Calculated properties

LaSrO2Br [I4mm]
functional: PBEsol+D3
calculated Eg (direct): 3.157 eV

Pb2CaB6O12 [R-3], -2.25% biaxial strain in the (0001) plane, other dimensions held
functional: r²SCAN+rVV10
calculated Eg (direct): 4.714 eV

double perovskite Ba2UZnO6, +4.5% biaxial strain parallel to (001)
functional: HISS
calculated Eg (direct): 4.446 eV

hexagonal titanium diselenide (TiSe2) [P63/mmc, #194]
functional: HSE06+D3(BJ)
remark: doubtful
calculated Eg (direct): 1.419 eV
experiment: TiSe2 (P-3c1): band gap 0.15 eV (film, 1 layer, 10 K, ARPES)